Calculated properties

Formula	Symmetry	Case	Functional	Remark	Volume [Å³/atom]	measured
Co4MnNi3B4	Amm2	-	SevenNet-0 (machine-learned potential)	-	8.8	-
Na2O	Fm-3m	-	r²SCAN	-	13.7	volume 14.25 Å³/atom (diffraction)
ZrTa3C4	Cmmm	-	r²SCAN	-	11.5	-
NiPtAl2	P4/mmm	-1.6% uniaxial strain along [001]	GAM	-	13.5	-
TaTi2MoP4	Pmm2	-	r²SCAN+D3(BJ)-ATM	-	15.1	-
MoCo	Pmma	-	HSE06	-	12.4	-
WAlN2	P3m1	-	vdW-DF-cx	-	11.1	-
MgCuO2	Cmme	-3% uniaxial strain along [010]	PBEsol	-	9.3	-
VWAgPt	Pmmm	-	HSE12s	-	15.0	-
HfMnCu3Zn	R3m	-	PBEsol	not the ground state	13.5	-
MgCdSe2	P-4m2	+0.75% biaxial strain in the (100) plane	PET-OMat-S (machine-learned potential)	-	28.6	-
zincblende AlAs	-	+0.75% biaxial strain in the (001) plane	PET-OMat-S (machine-learned potential)	-	23.7	unstrained AlAs (F-43m): volume 22.67 Å³/atom (diffraction)
YWN3	R3c	-3% uniaxial strain along [11-20]	r²SCAN	-	12.2	-
WMoAl2	Pmmm	-	r²SCAN	-	15.2	-
IrAl7	Cmmm	-	SG4	-	15.1	-
MgCdO2	R-3m	-	rev-vdW-DF2	-	11.4	-
TiPd2Zn	I4/mmm	-	MACE-MPA-0 (machine-learned potential)	-	15.0	-
layered hexagonal MgMoN2	-	-	SevenNet-0 (machine-learned potential)	-	9.9	volume 9.68 Å³/atom (298 K, diffraction)
Au2ScBO4	I-4	-	PBEsol	-	12.0	-
delta-AuSn	-	+3% uniaxial strain along [1-100]	HSE06	-	23.1	unstrained AuSn (P63/mmc): volume 22.35 Å³/atom (diffraction)
CdAlSbSe	R3m	-2.4% biaxial strain in the (0001) plane	r²SCAN	-	28.1	-
Hf5Ga2C3	R-3m	at 4 GPa	HSE06	-	15.2	-
KSe8	I-4m2	-	LDA	-	30.8	-
CrCu3Se4	P-43m	-	MACE-MPA-0 (machine-learned potential)	-	23.2	-
TiTaMoAl	F-43m	-	PBEsol	-	16.0	-
LiNO3	R32	-	HSE06	-	10.3	-
ScZrGa	P4/nmm	-	SevenNet-l3i5 (machine-learned potential)	doubtful: it relaxed to a cell whose proportions differ from the given one's by over 8%	20.8	-
A15 Mo3Al	-	-	MACE-MPA-0 (machine-learned potential)	-	15.3	-
BiAgSeS	P3m1	-	AM05	-	25.4	-
Ir2CuAl4	R-3m	-	PBEsol	-	14.6	-
TaNbSi	Fmmm	-	r²SCAN+SOC	-	16.1	-
antiperovskite Na3OI	-	-	OFR2	-	19.9	-